Calculated properties

Within DFT (PBE), MnP-type PtSi is found to have a bulk modulus B of 173 GPa. Within DFT (PBEsol), CaCu5-type LaCo₅ (under biaxial strain of +2.4% in the (112̄0) plane, other dimensions fixed) is found to have a net magnetization of 1.15 μ_B/atom. In the lab, unstrained LaCo5 (CaCu5 type, P6/mmm) shows a saturation moment per atom of 1.18 μB (4.2 K). Within PBE+U, KMgFeF₆ in Imma is found to have a V/N of 15.6 Å³ per atom. monoclinic NaOH in P21/m (-0.8% uniaxial strain along [001]) was studied in DFT (PBE), where its longest center-to-vertex distance in the O coordination polyhedron equals 0.973 Å. A sheet of WSSe (-1.5% biaxial strain in its plane) was studied in DFT (PBE), where its theoretical smallest direct gap equals 2.065 eV. Within r2SCAN meta-GGA, AgCu₃O₂ in Cmce (under biaxial strain of +2% in the (001) plane, other dimensions fixed) is found to have a hole effective mass m_h* harmonically averaged over directions of 0.607 m_0 and a ⟨σ_∥⟩ (tension positive) of 3.445 GPa. Within r²SCAN+D3(BJ), Na4SrTe2F2 in P4/mmm is found to have a hole effective mass m_h* harmonically averaged over directions of 1.013 m_0. Within DFT (PBE), MgScAlO₄ in R3m is found to have an a-axis length of 3.269 Å, a c lattice constant of 25.07 Å, a density of 3.441 g/cc, a ⟨d_NN⟩ of 1.945 Å, a shortest bond length from Al to its first coordination sphere of 1.867 Å and a longest center-to-vertex distance in the Al coordination polyhedron of 1.888 Å. SnSi₂O₆ in C2 (-0.75% (001) biaxial strain) was studied in DFT (PBEsol), where its a-axis length equals 9.113 Å, its unit-cell parameter b equals 4.829 Å, its c lattice constant equals 5.701 Å, its density equals 3.586 g/cc, its ⟨d_NN⟩ equals 1.669 Å and its shortest bond length from O to its first coordination sphere equals 1.631 Å. Hf₃TaTi₂N₆ in C2/m (-4.5% (001) biaxial strain) was studied in r2SCAN meta-GGA, where its a-axis length equals 9.428 Å, its unit-cell parameter b equals 4.224 Å, its c lattice constant equals 6.475 Å, its density equals 12.17 g/cc, its ⟨d_NN⟩ equals 2.113 Å and its shortest bond length from Hf to its first coordination sphere equals 2.112 Å. CaY2CrO6 in R-3 was studied in AM05, where its net magnetization equals 0.20 μ_B/atom. rutile-type CaBr₂ was studied in GW (G0W0 from PBE), where its theoretical band gap equals 6.79 eV. InGa₃As₂Sb₂ in P3m1 (+2.4% (0001) biaxial strain) was studied in PET-MAD-S 1.6 (machine-learned potential), where its V/N equals 28.3 Å³ per atom. Within DFT (PBEsol), InCuGa₂O₄ in P6̄m2 (remark: without LO-TO splitting) is found to have a highest phonon wavenumber at q = 0 (without LO–TO splitting) of 720 cm-1. Within PBE+D3(BJ), Re₂S₃Te in P3m1 is found to have a density of 8.856 g/cc, a ⟨d_NN⟩ of 2.445 Å, an a-axis length of 3.227 Å, a c lattice constant of 12.40 Å and an average distance from the Re site to its first coordination shell of 2.380 Å. Within DFT (PBEsol), HfZrO₄ in Pc (+0.5% (010) biaxial strain) is found to have a lowest Γ-point phonon frequency excluding acoustic modes (imaginary reported as negative) of 104.4 cm-1, a relative permittivity ε_r (electronic contribution, averaged over directions) of 5.117 and a direction-averaged n(0) of 2.262. Within MACE-MPA-0 (machine-learned potential), Ti₂Cr₂AlN₃ in P6₃mc is found to have a bulk modulus B of 191 GPa. CrZrCN in Cm was studied in MACE-MPA-0 (machine-learned potential), where its Θ_D (elastic) equals 597.2 K. PbVO₃ in P4mm (ferromagnetic (001) sheets with alternating magnetization) was studied in DFT (PBEsol), where its a-axis length equals 3.759 Å, its c lattice constant equals 4.699 Å, its density equals 7.655 g/cc and its ⟨d_NN⟩ equals 1.931 Å. As measured, PbVO3 (layered tetragonal perovskite, P4mm) has a = 3.8, c = 4.67 Å (powder, diffraction). Within DFT (PBEsol), Sc₃GaN₄ in C2/m (remark: without LO-TO splitting) is found to have a highest phonon wavenumber at q = 0 (without LO–TO splitting) of 642 cm-1. Sn₃N₄ in I4̄3d was studied in DFT (PBE), where its polycrystalline shear modulus in the Voigt-Reuss-Hill approximation equals 43.66 GPa, its Hill Young's modulus E_H equals 111.1 GPa, its relative energy vs. the P63/m polymorph equals 22.62 meV/atom, its Hill-averaged Poisson ratio equals 0.273 and its Vickers hardness H_V from an empirical formula equals 6.593 GPa. In experiments on Sn3N4 (γ, spinel, Fd-3m), the shear modulus is 64 GPa (nanoindentation) and the Vickers hardness is 11 GPa. KLaO₂ in R3̄m (under biaxial strain of +3.6% in the (101̄0) plane, other dimensions fixed) was studied in DFT (PBEsol) (remark: doubtful), where its effective mass of electrons equals 0.50 m_0. An ultrathin sheet of Sn₂SiGeSe₈ was studied in HSE06 hybrid DFT, where its EA equals 5.55 eV. Sn₃Ge₅ in Pm (-0.5% (001) biaxial strain) was studied in RPBE, where its density of states within about 0.2 eV of the Fermi energy equals 0.135 states/eV per atom, its elastic strain energy equals 0.432 meV/atom and its ⟨σ_∥⟩ (tension positive) equals -0.464 GPa.